First-principles data

Formula	Symmetry	System	Theory	Remark	Result	experimental value
ordered In₀.₅Ga₀.₅P	P-4m2	substitutional aluminum on the gallium site (site 3 of 3), 1 in 8	HSE06	-	calculated largest spacing between adjacent energy levels near the Fermi level 1.831 eV; calculated HOMO-LUMO gap 1.831 eV	undoped In0.5Ga0.5P (alloy, F-43m): band gap = 1.92 eV (298 K, totally disordered alloy, near 1:1 Ga:In)
Ti₇MoCN₃	Cm	neutral titanium vacancy defect (site 6 of 7), 36-atom cell	r2SCAN	-	density of states N(E) averaged over approximately E_F ± 0.4 eV 0.547 states/eV per atom	-
Sc₂CoAl₃	P6₃/mmc	(10-10) facet, 4.5 Å film	EV93	-	vacuum work function 3.2 eV	-
BaHgSe2	Pmc21	S substituting for Se (site 4 of 4), 1 in 16	DD-r2SCANH	-	calculated largest spacing between adjacent energy levels near the Fermi level 1.865 eV; calculated HOMO-LUMO gap 1.865 eV	undoped BaHgSe2 (Pmc21): band gap = 1.56 eV (optical diffuse reflectance spectroscopy)
Ag₂CdSiS₃Te	Cm	-	r2SCAN	-	mean atomic volume 24 Å³ per atom	-
K₄CdBr₆	R-3c	neutral copper interstitial, 44-atom cell	PBEsol	doubtful: the moment doesn't fit the electron count, so bands are partly filled on this k-mesh	calculated largest spacing between adjacent energy levels near the Fermi level 1.969 eV; calculated HOMO-LUMO gap 0.000 eV	-
cubic pyrochlore Ca₂Nb₂O₇	-	substitutional lutetium on the niobium site, 1 in 8	BEEF-vdW	doubtful: the moment doesn't fit the electron count, so bands are partly filled on this k-mesh	calculated largest spacing between adjacent energy levels near the Fermi level 2.887 eV; calculated HOMO-LUMO gap 0.000 eV	undoped Ca2Nb2O7 (phase not stated): band gap = 4.3 eV (powder)
HfAuIn	P-6m2	Ge substituting for In, 1 in 12	HSE06	doubtful: it includes the strain energy of another functional's geometry	ΔE_sub -0.3 eV	-